First-principles data

With HSE06 hybrid DFT, we obtain for monoclinic CaHg₂O₂ [C2/m, no. 12] a theoretical least direct gap of 2.71 eV.
Calculations on NaBiF6 [R-3] with HSEsol yield a theoretical least direct gap of 5.75 eV, a theoretical band gap with spin-orbit coupling of 5.78 eV, a density of 4.06 g/cm³ and an energy above competing phases of -95 meV/atom.
With HSE06 hybrid DFT, we obtain for rhombohedral CdHfO₃ [R3c, no. 161] a theoretical least direct gap of 4.05 eV and a theoretical band gap with spin-orbit coupling of 4.04 eV.
With HSE06 hybrid DFT, we obtain for Li2SrGeO4 [P3121] a theoretical least direct gap of 5.79 eV.
With HSEsol, we obtain for rhombohedral CuNaS₄Ta₂ [R3m, no. 160] a theoretical least direct gap of 1.16 eV, a theoretical band gap with spin-orbit coupling of 0.46 eV, a density of 7.25 g/cm³ and an energy above competing phases of 31 meV/atom.
Calculations on alpha-PbO2-type F₂Mn with r2SCANh yield a theoretical least direct gap of 4.43 eV, a density of 4.04 g/cm³ and an energy above competing phases of -209 meV/atom. In the lab, it shows a density of 3.99 g/cm³ (orthorhombic high-pressure phase (II), X-ray density, X-ray diffraction). In the lab, F2Mn (rutile, P42/mnm) shows a band gap of 9.0 eV.
Calculations on trigonal Cr₃S₆Ti [P3̄1c, no. 163] with HSE06 hybrid DFT yield a theoretical least direct gap of 1.68 eV.
With HSE06 hybrid DFT, we obtain for GdTaO4 [P2/c] a theoretical least direct gap of 6.10 eV.
With r2SCAN meta-GGA, we obtain for tetragonal AsHgNdO [P4/nmm, no. 129] (remark: 4f levels left out) a theoretical least direct gap of 0.79 eV.
With HSE06 hybrid DFT, we obtain for SrIn2O4 [Pnma] a theoretical least direct gap of 3.57 eV, a theoretical band gap with spin-orbit coupling of 3.51 eV, a density of 6.83 g/cm³ and an energy above competing phases of -46 meV/atom. In experiments on SrIn2O4 (Pnma), the band gap is 3.6 eV (tunnel structure) and the band gap is 3.67 eV (orthorhombic, powder, diffuse reflectance).
With HSE06 hybrid DFT, we obtain for rhombohedral SSeW [R3m, no. 160] a theoretical least direct gap of 2.14 eV and a theoretical band gap with spin-orbit coupling of 1.54 eV. When SSeW (R3m) is measured, the optical gap is 1.77 eV (film, 1 layer, 295 K, micro-photoluminescence peak). When SSeW (alloy, P63/mmc) is measured, the optical gap is 1.77 eV (1 layer, micro-photoluminescence peak).
Calculations on huanzalaite (MgO₄W) with r2SCANh yield a theoretical least direct gap of 4.77 eV, a theoretical band gap with spin-orbit coupling of 4.69 eV, a density of 6.95 g/cm³ and an energy above competing phases of -101 meV/atom. In experiments on MgO4W (P2/c), the band gap is 4.06 eV (wolframite, direct, optical absorption), the band gap is 4.95 eV (77 K, excitation threshold of thermally stimulated luminescence) and the density is 6.89 g/cm³.
Calculations on monoclinic BaGeO₅Si [P2₁/c, no. 14] with HSE06 hybrid DFT yield a theoretical least direct gap of 5.85 eV, a density of 4.13 g/cm³ and an energy above competing phases of 21 meV/atom.
Calculations on tetragonal O₅V₂ [P4₂/m, no. 84] with r2SCAN+U+rVV10 yield a theoretical least direct gap of 1.69 eV. As measured, O5V2 (Pmmn) has a smallest direct gap of 2.3 eV (powder, diffuse reflectance).
Calculations on tetragonal NdOSbZn [P4/nmm, no. 129] with HSEsol (remark: 4f levels left out) yield a theoretical least direct gap of 0.80 eV.
Calculations on Rb2CdO2 [I4/mmm] with r2SCAN meta-GGA yield a theoretical least direct gap of 2.08 eV.